Compound & Symmetry & Case & Theory & Average volume per atom [A^3/atom] & measured \\
\hline
CrSb2 & Pnn2 & - & PBEsol & 22 & CrSb2 (Pnnm): volume 22.59 Å³/atom (diffraction) \\
ordered MgSe0.125Te0.875 & Pmm2 & - & HSE06 & 33 & - \\
HfScNO2 & Imma & at p = 2.5 GPa & SevenNet-0 (machine-learned potential) & 12 & - \\
WVRe2Te8 & Imm2 & - & r2SCAN+rVV10 & 26 & - \\